DFT results

tetragonal ZrTi₂N₃ in No. 139, neutral missing Zr atom, pure-element reservoirs, 30-atom supercell by r²SCAN -> formation enthalpy 3.07 eV
monoclinic Ga₄AlP₂As₃ in No. 8, Sb at the As position (site 2 of 3), 1/9 substitution by PBEsol+D3 (remark: doubtful: it includes the strain energy of another functional's geometry) -> ΔE_sub 0.62 eV
monoclinic CoMoGe₂ in No. 4 by PET-OMat-S (machine-learned potential) -> E_f -0.09 eV/atom
LuAsO4 in I41/amd, neutral Lu vacancy, 48-atom cell by HSE03 -> computed largest eigenvalue gap in the neighborhood of the Fermi level 4.787 eV, computed HOMO-LUMO energy gap ΔE_HL 0.179 eV, total magnetic moment per cell 3 μ_B, highest spin magnetic moment among all atomic sites 0.309 μ_B
monoclinic Hf₂V₂CN₃ (010) in No. 12, 7.7 Å thick by LDA (remark: doubtful: it includes the strain energy of another functional's geometry) -> surface energy 3.21 J/m^2
monoclinic BaSrPt₂Sb₆ in No. 5, neutral missing Pt atom (site 1 of 2), pure-element reservoirs, 30-atom supercell by PET-OMAD-S (machine-learned potential) -> formation enthalpy 0.87 eV
orthorhombic ZrGa₂ in No. 65 by PBE -> mean atomic volume 18.0 Å3/atom; vs expt.: volume = 17.69 Å³/atom (diffraction)
monoclinic GeSi₅N₈ in No. 6 by PBE -> computed largest eigenvalue gap in the neighborhood of the Fermi level 3.840 eV, computed HOMO-LUMO energy gap ΔE_HL 3.840 eV
triclinic Cd₁₀SSe₉ in No. 1, neutral Se self-interstitial, pure-element reservoirs, 40-atom supercell by rev-vdW-DF2 (remark: doubtful: it includes the strain energy of another functional's geometry) -> formation enthalpy 1.99 eV
ZrHf₂S₆, 2D slab by HSE06 -> CBM depth below vacuum 5.14 eV
tetragonal Nb₃Ga₂ (100) in No. 127, 3.5 Å thick by PBEsol (remark: doubtful: it includes the strain energy of another functional's geometry) -> surface energy 2.58 J/m^2
wurtzite AlN in P63mc, (11-20) surface, 7.8 Å film by vdW-DF-cx -> E_vac − E_VBM 5.71 eV; vs expt.: AlN (P63mc): ionisation energy = 9.5 eV (air-exposed epitaxial film, unchanged after sputter and anneal, synchrotron ARUPS)